Compound, Symmetry, Case, Method, Remark, Result, experimental value
VCuAl, "P4/nmm, No. 129", -, MACE-MPA-0 (machine-learned potential), -, shear modulus (VRH average) 59.35 GPa; VRH-averaged elastic modulus E 155.8 GPa; elastic stiffness coefficient c11 169.4 GPa; elastic stiffness coefficient c12 127.6 GPa; elastic stiffness coefficient c13 106.5 GPa; elastic stiffness coefficient c33 227.0 GPa, -
ZrSn2S2Se4, "P3m1, No. 156", +2.4% strain applied along the [0001] axis, HSE06+D3(BJ), -, cell volume per atom 23.9 Å³ per atom, -
Sn2Zn3O5, "R3m, No. 160", -, GGA-PBEsol, -, formation energy -1.20 eV atom⁻¹, -
Na2BeGeSe2S2, "C2, No. 5", -, r2SCANh, doubtful: it includes the strain energy of another functional's geometry, mixing enthalpy with respect to I-4 Na2BeGeSe4 and I-4 Na2BeGeS4 4.098 meV per atom, -
ScZr4NbSi4, "P4/m, No. 83", -, PET-OMat-S (machine-learned potential), -, cell volume per atom 18.3 Å³ per atom, -
PbF3, "Fm-3m, No. 225", -, vdW-DF3-opt2, -, calculated bandgap energy 2.23 eV, -
AcBr2I, "Cmcm, No. 63", -, HSE, -, calculated minimum direct band gap 4.034 eV, -
TiPtAu2, "Cmcm, No. 63", -, r²SCAN, -, cell volume per atom 16.3 Å³ per atom, -
Cr2RuIr5, "I4/mmm, No. 139", -, PET-OMat-S (machine-learned potential), -, shear modulus (VRH average) 193.8 GPa; VRH-averaged elastic modulus E 476.5 GPa; highest Γ-point phonon frequency of the simulation cell 225.9 cm-1; νH 0.230; polycrystalline longitudinal sound velocity 5.619 km/s; polycrystalline transverse sound velocity 3.330 km/s, -
MgPb4Se2Te3, "R3m, No. 160", -, r²SCAN, -, cell volume per atom 40.5 Å³ per atom, -
TiTa2WN4, "P3m1, No. 156", -, SCAN+rVV10, -, electronic DOS in a window of about ±0.2 eV centered on the Fermi energy 0.241 states/eV per atom, -
TiRh2Ge2, "I4/mmm, No. 139", biaxially strained by +2% in the (001) plane, r²SCAN, -, electronic DOS in a window of about ±0.2 eV centered on the Fermi energy 0.610 states/eV per atom; strain energy 9.988 meV per atom; average in-plane stress (tensile positive) 4.850 GPa, -
AgCuZnSiSe4, "I-4, No. 82", "(100) in-plane biaxial strain of +1%, no out-of-plane cell relaxation", HSE12, without LO-TO splitting, maximum zone-center phonon frequency (no LO-TO splitting) 416 cm-1, -
K3PS3, "R3m, No. 160", -, evGW0@r2SCAN, -, calculated minimum direct band gap 5.037 eV, -
Sr2ZnO3, "Immm, No. 71", -, GGA-PBEsol, -, softest optical mode frequency at q = 0 (negative if unstable) -88.80 cm-1, -
ordered TaMo0.5W0.5N2, "Amm2, No. 38", -, r²SCAN, -, mean bond length at the Ta site for 6-fold coordination 2.202 Å, -
Te4AsP3Cl4, "P3m1, No. 156", -, PBEsol+D3, doubtful: it relaxed to a cell whose proportions differ from the given one's by over 8%, effective mass of electrons 0.18 m₀, -
Pt7Ni2, "P-31m, No. 162", at 5 GPa, PET-OMat-S (machine-learned potential), -, cell volume per atom 14.4 Å³ per atom, -
Mg2Pd2Al, "Immm, No. 71", "+1.5% strain along [001], no Poisson relaxation", LAK, -, calculated bandgap energy 0.00 eV, -
SiP, "R-3m, No. 166", -, SCAN+rVV10, -, cell volume per atom 20.3 Å³ per atom, "SiP (Cmc21): volume 20.64 Å³/atom (293 K, diffraction)"
Hg7S4Te3, "R3m, No. 160", -, GGA-PBEsol, without LO-TO splitting, maximum zone-center phonon frequency (no LO-TO splitting) 270 cm-1, -
Ta9Sn2Pb, "C2/m, No. 12", "(100) in-plane biaxial strain of -3.6%, no out-of-plane cell relaxation", PET-OMAD-S (machine-learned potential), -, strain energy 68.44 meV per atom; average in-plane stress (tensile positive) -18.09 GPa, -
HgZn2Se3, "C2, No. 5", -, GGA-PBEsol, -, formation energy -0.40 eV atom⁻¹, -
Mg3Hf5ZrN3, "Cm, No. 8", -, GGA-PBEsol, -, ρ_calc 8.944 g cm⁻³; average distance from each atom to its closest neighbor 2.455 Å; lattice constant a 5.556 Å; b lattice parameter 9.633 Å; unit-cell parameter c 7.849 Å; angle β between the conventional lattice vectors a and c 103.8 deg, -